Simulation summary

Within r2SCAN+rVV10, the (100) surface plane of Ba$_3$In$_2$N$_2$ (space group Cmcm) is found to have a surface energy of 0.59 J/m².
PtSi$_{51}$ (space group P1) was studied in DFT (r2SCAN), where its formation energy equals 0.01 eV per atom.
KBaScGe$_2$O$_7$ (space group Cc) was studied in DFT (PBEsol), where its formation energy equals -2.42 eV per atom.
Within r2SCAN+rVV10, a Va_Se^{0} center in AgNbSe3 (space group Cmcm) is found to have a change of the net moment by a vacancy of 1.19 μB.
Experimentally, LiGaO2 (phase not stated) has a density of 4187 kg/m³, or 4.187 g/cm³ (single crystal, orthorhombic 2mm). Within DFT (r2SCAN), LiGaO$_2$ (space group I4$_1$/amd) is found to have a density of 5.21 g/cm³ and a cohesive energy of 4.65 eV/atom.
Within DFT (r2SCAN), Cu$_3$GeS$_3$Cl (space group R3m) is found to have a formation energy of -0.43 eV per atom.
Within r2SCAN+rVV10, Pd$_3$AuH$_2$ (space group Cmmm) is found to have a net magnetic moment of 0.00 μB per atom.
Within DFT (r2SCAN), Mg$_2$Ir$_2$Al (space group I4/mmm) is found to have a formation energy of -0.67 eV per atom.
The (001) surface plane of CsRu$_2$P$_2$ (space group I4/mmm) was studied in DFT (PBE), where its surface energy equals 0.26 J/m².
ZrIr$_2$ (space group Pnma) was studied in DFT (r2SCAN), where its net magnetic moment equals 0.00 μB per atom.
Within RPBE, the (110) surface plane of YCu (space group Pm$\bar{3}$m) is found to have an adsorption energy of N by RPBE of -1.49 eV.
RbLuO$_2$ (space group R$\bar{3}$m) was studied in DFT (r2SCAN), where its binding energy of a hydrogen-like donor equals 66.16 meV, its orbital radius of a hydrogen-like donor equals 7.8 Å and its static permittivity that screens a point charge equals 14.0.
Within a calculation of effective masses (r2SCAN on HSE06+D3's structure, without spin-orbit coupling), PbAs$_2$O$_6$ (space group P$\bar{3}$1m) is found to have a hole mass in the lightest direction of 0.38 mₑ, a hole mass in the heaviest direction of 0.95 mₑ, a holes' distance to the next band at their edge of 1.67 eV, an electrons' least distance to the next band, among the states near their edge of 2.04 eV and a holes' least distance to the next band, among the states near their edge of 1.46 eV.
ZnSb$_2$O$_6$ (space group P$\bar{3}$1m) was studied in DFT (r2SCAN), where its net magnetic moment equals 0.00 μB per atom.
Within DFT (r2SCAN), Rb$_2$ZrO$_3$ (space group Cmce) is found to have a net magnetic moment of 0.00 μB per atom.
As measured, YRu2 (C14, P63/mmc) has a band gap of 0 eV (a metal, no gap). YRu$_2$ (space group Fd$\bar{3}$m) was studied in DFT (r2SCAN), where its computed band gap equals 0.00 eV.
As measured, TiAu (Pmma) has an ordered moment of 0.15 μB (for Ti, at 2 K, by neutron diffraction, on a polycrystal). Within r2SCAN+rVV10, B19 TiAu martensite is found to have a largest atomic moment of 0.95 μB, a magnetisation of 0.00 T, a size of the spin polarisation at Fermi level of 0.0 % and a lead of parallel spins over the best other order of -10 meV per magnetic atom.
In the lab, SrGa2B2O7 (Cmcm) shows a volume of 11.67 Å³/atom (diffraction). SrGa$_2$B$_2$O$_7$ (space group Cmcm) was studied in PBEsol, at 300 K with vibrations, where its volume at 300 K with vibrations by PBEsol equals 11.72 Å³ per atom.
Na$_2$HgO$_2$ (space group I4/mmm) was studied in r2SCAN+rVV10, where its net magnetic moment equals 0.00 μB per atom.
Within the study of a defect (r2SCAN+rVV10, against HSE06's band edges), interstitial H in CsYHgSe3 (space group Cmcm) is found to have a defect's formation energy in mid-gap, under the growth that favours it of 1.70 eV and a formation energy of interstitial H⁺ at the valence-band top of 0.52 eV.
Within DFT (PBEsol), In$_2$PAs/AlSb (anion first, ε = −1% in AlSb) is found to have a size of the barrier's strain of 1.90 %.
Within DFT (r2SCAN), La$_2$BeTiO$_6$ (space group R$\bar{3}$) is found to have a formation energy of -3.41 eV per atom.
The (001) surface of Sr2Ta3N6 (space group C2/m) was studied in DFT (PBE), where its work function equals 2.70 eV.
Within DFT (r2SCAN), Li$_4$OI$_2$ (space group I4/mmm) is found to have a net magnetic moment of 0.00 μB per atom.